Calculated properties

ZrMo₅C₆ (space group P4/mmm) by PET-MAD-S 1.6 (machine-learned potential) → E_form -0.1 eV atom⁻¹
rock-salt VC (space group Fm3̄m) by GFN1-xTB (tight binding) (remark: without LO-TO splitting) → top zone-centre optical mode 429 cm⁻¹
TaNbMo₃ (space group I4mm) by MS1 → V/N 16 A^3/atom
Ta₄ZrVN₆ (space group P6̄) by DFT-r2SCAN → electronic density of states near the Fermi level (within about 0.4 eV) 0.161 states/eV per atom
scheelite ZrGeO₄, (001) in-plane biaxial strain of +3% by DFT-r2SCAN → calculated minimum vertical band gap 4.199 eV
zinc-blende HgTe, under an applied pressure of 4 GPa by DFT-r2SCAN → V/N 33 A^3/atom; vs experiment: HgTe (F-43m) at ambient pressure: volume = 33.50 Å³/atom (diffraction)
LuNbSi (space group P4/nmm) by DFT-PBEsol → mass density 8.552 g/cm³, average nearest-neighbor distance 2.767 Å, a-axis length 3.916 Å, unit cell dimension c 7.494 Å, average nearest-neighbor distance at the 13-coordinate Lu site 3.213 Å
InAl₂P₂Sb (space group P3m1) by DFT-PBEsol → lowest q = 0 optical phonon frequency ν_opt (minus sign if imaginary) 38.74 cm⁻¹
BiRhI₆ (space group C2), -1.5% axial strain in the [100] direction by rVV10 → V/N 38 A^3/atom
TiRhPtAl (space group I-4m2), on the lattice of TiCoPtAl by DFT-r2SCAN → lowest q = 0 optical phonon frequency ν_opt (minus sign if imaginary) 115.8 cm⁻¹
Cd2ZnSe2Te (space group I-4m2) by r²SCAN+SOC → calculated bandgap energy 0.8 eV
RbAsTe₂ (space group R3m) by TPSS → electron effective mass 0.12 m_e
MoCr2Al (space group Fm-3m) by DFT-PBEsol → B0 198 GPa
ordered AuAl₀.₅Ga₀.₅S₂ (space group I4̄), constrained to the Ag₂AlGaS₄ lattice by DFT-r2SCAN (remark: without LO-TO splitting) → top zone-centre optical mode 417 cm⁻¹
CsPd₂H (space group Fd3̄m) by DFT-r2SCAN → calculated bandgap energy 1.0 eV
SnGe₆C (space group Pm) by GFN1-xTB (tight binding) → V/N 22 A^3/atom
Sc₂NO (space group R3̄m) by DFT-PBEsol → lowest q = 0 optical phonon frequency ν_opt (minus sign if imaginary) 238.7 cm⁻¹, phonon-limited basal-plane resistivity at 300 K 9.649 μΩ·cm, phonon-limited electrical resistivity ρc at 300 K 11.99 μΩ·cm, λe-ph 0.336, 300 K electron mean free path 10.97 nm
LaTlO₃ (space group P6₃/mmc), constrained to the LaInO₃ lattice by DFT-HSE06 → calculated bandgap energy 2.5 eV
RaSr₂Se₃ (space group P3̄m1) by DFT-PBEsol → lowest q = 0 optical phonon frequency ν_opt (minus sign if imaginary) 58.45 cm⁻¹, direction-averaged optical dielectric constant 5.441, n∞ (orientational average) 2.333, extraordinary minus ordinary refractive index 0.018
ordered Ca₂Al₁.₅Ga₀.₅O₅ (space group C2/m) by LAK (remark: doubtful: it includes the strain energy of another functional's geometry) → E_form -3.2 eV atom⁻¹
CaIrSn (space group P4/nmm), (001) in-plane biaxial strain of +1.5% by r²SCAN+SOC → electronic density of states near the Fermi level (within about 0.2 eV) 0.495 states/eV per atom, strain energy per atom 5.252 meV/atom, average of the two in-plane principal stresses (tension taken as positive) 2.371 GPa
Sr₃Lu₂O₅Te (space group P4/mmm) by DFT-PBEsol → V/N 19 A^3/atom
MgCu4Sn (space group F-43m) by MACE-MPA-0 (machine-learned potential) → lowest q = 0 optical phonon frequency ν_opt (minus sign if imaginary) 72.68 cm⁻¹
Nb5Ru (space group P4/mmm) by r²SCAN+rVV10 → electronic density of states near the Fermi level (within about 0.2 eV) 0.764 states/eV per atom
SrCa₂SSe₂ (space group Immm) by PET-MAD-S 1.6 (machine-learned potential) → B0 51 GPa
Ba₃Se₂Te (space group P3̄m1) by DFT-PBEsol (remark: without LO-TO splitting) → top zone-centre optical mode 148 cm⁻¹
Y2Ge2O7 (space group C2/m), +2% biaxial strain in the (001) plane by DFT-HSE06 (remark: without LO-TO splitting) → top zone-centre optical mode 955 cm⁻¹
Ta₆C₃N (space group R3) by r²SCAN+SOC → E_form -0.8 eV atom⁻¹
Zn2AuCu (space group P4/mmm) by DFT-PBEsol → B0 139 GPa
RbKS₅ (space group Cm), under an applied pressure of 4.5 GPa by DFT-r2SCAN → calculated minimum vertical band gap 1.441 eV
Ba₂SrPbTe₂S₂ (space group P2/m) by DFT-r2SCAN (remark: doubtful: the cell and its end members may not have kept one structure) → Ba₂SrPbTe₄–Ba₂SrPbS₄ mixing energy (P2/m endmembers as reference) 79.74 meV/atom
CsCdTlCl₆ (space group P312), (0001) in-plane biaxial strain of +0.75% by DFT-HSE06 → calculated minimum vertical band gap 3.459 eV